## cubic strontium hafnium oxide (Pm-3m)
HSE06@PBE results
theoretical E_g: 5.57 eV
lab value: band gap = 6.1 eV (cubic perovskite)

## MgSnO3 (magnesium metastannate) (R32)
PBEsol results
directionally averaged hole effective mass (harmonic mean): 2.041 mₑ

## HfSi2N4 (R3m), -2% (11-20) biaxial strain
GFN1-xTB (tight binding) results
conduction-band effective mass: 2.54 mₑ

## hexagonal gallium(III) nitride, +1.5% (11-20) biaxial strain
PBE+D3(BJ) results
V/N: 11.8 Å3/atom
lab value: unstrained GaN (P63mc): volume = 11.52 Å³/atom (diffraction)

## RuCoNi (P21/m)
PBEsol results
net magnetic moment μ: 0.47 μ_B/atom

## CoV2RuO6 (R3), +2% (0001) biaxial strain
r2SCAN results
theoretical E_g: 0.00 eV

## 3R-molybdenum(IV) selenide, -0.75% (0001) biaxial strain
rev-vdW-DF2 results
lowest zone-centre optic mode frequency (negative when imaginary): 163.7 cm-1

## ordered W0.5Mo0.5SSe (Cm), sheared by +1.2% between the [010] and [001] axes
PBE+D3(BJ) results
static dielectric constant κ: 13.6

## GaAl2P3 (C222)
PBE0@PBE results
theoretical minimum direct energy gap: 2.918 eV

## ordered In0.75Ga0.25Te0.25Se0.75 (Pm), -1.5% (001) biaxial strain
PET-MAD-S 1.6+D3(BJ) (machine-learned potential) results
E(ε) − E(0): 3.477 meV/atom
average in-plane stress (σ_xx + σ_yy)/2 (tensile > 0): -1.299 GPa

## Pb3HfZr2Se9 (P3m1), at 4 GPa
PBEsol results
V/N: 27.1 Å3/atom

## ordered AlSe0.5S0.5 (Pmn21)
GW (G₀W₀@PBE) results
theoretical E_g: 2.74 eV

## InNbO4 (P21/c)
SevenNet-0 (machine-learned potential) results
V/N: 11.7 Å3/atom
lab value: InNbO4 (P2/c): volume = 11.96 Å³/atom (diffraction)

## PdAu2Cu (P3m1), at 8 GPa
r2SCAN results
remark: doubtful
mean magnitude of the group velocity on the Fermi surface: 8.475 10⁵ m/s

## RuNi2Cu2 (I4/mmm)
PET-OMat-S (machine-learned potential) results
polycrystalline shear modulus in the Voigt-Reuss-Hill approximation: 65.71 GPa
E_VRH: 176.5 GPa
C11: 280.0 GPa
C12: 144.1 GPa
C13: 157.0 GPa
C33: 222.4 GPa

## TaNbV2O10 (Pm), at 5 GPa
revPBE results
directionally averaged hole effective mass (harmonic mean): 2.586 mₑ

## vacancy-ordered double perovskite cesium hexachlorotungstate(IV)
PBE results
V/N: 32.6 Å3/atom
lab value: volume = 29.87 Å³/atom (293 K, diffraction)

## InGa2P3 (P3m1), -2% [0001] uniaxial strain
HSE06@PBE results
theoretical minimum direct energy gap: 1.825 eV

## Rh5B4 (P63/mmc), -0.5% [11-20] uniaxial strain
r2SCAN results
lattice parameter along the a axis: 3.319 Å
lattice parameter c: 20.39 Å
crystallographic density D_x: 9.551 g/cm3
average nearest-neighbor distance: 2.121 Å
smallest first-neighbour distance of rhodium: 2.068 Å
longest Rh bond length in the first coordination shell: 2.297 Å
lab value: unstrained Rh5B4 (hexagonal, P63/mmc): a = 3.306, c = 20.394 Å, density = 9.6 g/cm³ (theoretical density from lattice)

## CdGeO3 (cadmium metagermanate) (R-3c)
PBEsol results
V/N: 10.4 Å3/atom
lab value: CdGeO3 (C2/c): volume = 12.98 Å³/atom (diffraction)

## ZnGe2SnO5 (P3m1)
rVV10 results
lattice parameter along the a axis: 3.243 Å
crystallographic density D_x: 5.013 g/cm3
average nearest-neighbor distance: 2.053 Å

## InGaNAs (R3m), sheared by +3.38% between the [0001] and [1-100] axes
PBE+D3 results
average DOS within approximately ±0.2 eV of the Fermi level: 0.326 states/eV per atom

## Ba2YTaO6 (barium yttrium tantalate) (P4/mmm)
TPSS results
theoretical minimum direct energy gap: 2.697 eV
lab value: Ba2YTaO6 (Fm-3m): band gap = 4.6 eV (powder, diffuse reflectance)

## Ru2Co2Ni (R3m), same cell size and shape as Fe2Co2Ni
LDA results
net magnetic moment μ: 0.55 μ_B/atom